DFT results

At the RPBE level, α-GeTe in R3m (+1% biaxial strain in the (11-20) plane) shows a V/N of 30 Å^3/atom. When unstrained GeTe (Fm-3m) is measured, the volume is 26.81 Å³/atom (diffraction).
At the LDA level, hcp yttrium in P63/mmc, #194 shows a V/N of 30 Å^3/atom. As measured, it has a volume of 33.79 Å³/atom (diffraction).
At the PBEsol level, ordered ZnSe0.75S0.25 in P-43m, #215 shows a V/N of 22 Å^3/atom.
According to bond-order (force field), zinc blende gallium monoarsenide in F-43m, #216 (+2.4% axial strain in the [110] direction) has a V/N of 23 Å^3/atom. As measured, unstrained GaAs (F-43m) has a volume of 22.59 Å³/atom (diffraction).
According to PET-MAD-S 1.6+D3(BJ) (machine-learned potential), cadmium dichloride in R-3m, #166 has a V/N of 25 Å^3/atom. Measurements on it find a volume of 24.94 Å³/atom (diffraction).
According to PET-OMat-S (machine-learned potential), Na4ClF3 in Pm-3m, #221 has a V/N of 16 Å^3/atom.
At the PW91 level, CsCl-type RuTi shows a V/N of 15 Å^3/atom. As measured, RuTi (Pm-3m) has a volume of 14.47 Å³/atom (diffraction).
At the r2SCAN level, cubic lanthanum dihydride (biaxially strained by -0.5% in the (001) plane) shows a V/N of 15 Å^3/atom. In experiments on unstrained LaH2 (Fm-3m), the volume is 15.00 Å³/atom (diffraction).
According to PBE+D3(BJ), CdZnS2 in P-4m2 has a V/N of 23 Å^3/atom.
According to r2SCAN, B2 cobalt monoaluminide (biaxially strained by +0.75% in the (111) plane) has a V/N of 11 Å^3/atom.
At the MEAM (force field) level, vanadium metal in Im-3m, #229 (biaxially strained by -0.75% in the (110) plane) shows a V/N of 14 Å^3/atom. In experiments on unstrained V (Im-3m), the volume is 13.94 Å³/atom (diffraction).
At the PBEsol level, cristobalite-type boron arsenate (under 6 GPa pressure) shows a V/N of 10 Å^3/atom. In the lab, BAsO4 (I-4) at ambient pressure shows a volume of 11.26 Å³/atom (diffraction).
According to optB86b-vdW, NaNCO in R3m has a V/N of 14 Å^3/atom. As measured, it has a volume of 13.93 Å³/atom (diffraction).
At the PBEsol level, HfNbC2 in P4/mmm, #123 shows a V/N of 12 Å^3/atom.
According to PET-OMAD-S (machine-learned potential), zinc-blende AlAs in F-43m (-1.6% uniaxial strain along [001]) has a V/N of 23 Å^3/atom. In experiments on unstrained AlAs (F-43m), the volume is 22.67 Å³/atom (diffraction).
According to PBEsol, antifluorite disodium selenide (under 1 GPa pressure) has a V/N of 25 Å^3/atom. When Na2Se (Fm-3m) at ambient pressure is measured, the volume is 26.31 Å³/atom (diffraction).